DFT (PBEsol) run on LiMgSn in P-62m finished: enthalpy of formation = -0.31 eV atom⁻¹
DFT (PBEsol) run on SrPd₂Si₂ in I4/mmm finished: PBEsol temperature derivative of pressure at constant volume and 300 K = 4.04 MPa/K
r2SCAN+U run on SrNiO₃ (strontium nickelate) in P6₃mc finished: volume per atom = 12.0 Å^3/atom
r2SCAN meta-GGA run on K2ZrO3 in Cmc21 finished: volume per atom = 17.9 Å^3/atom; vs measured: K2ZrO3 (Pnma): volume 18.20 Å³/atom (diffraction)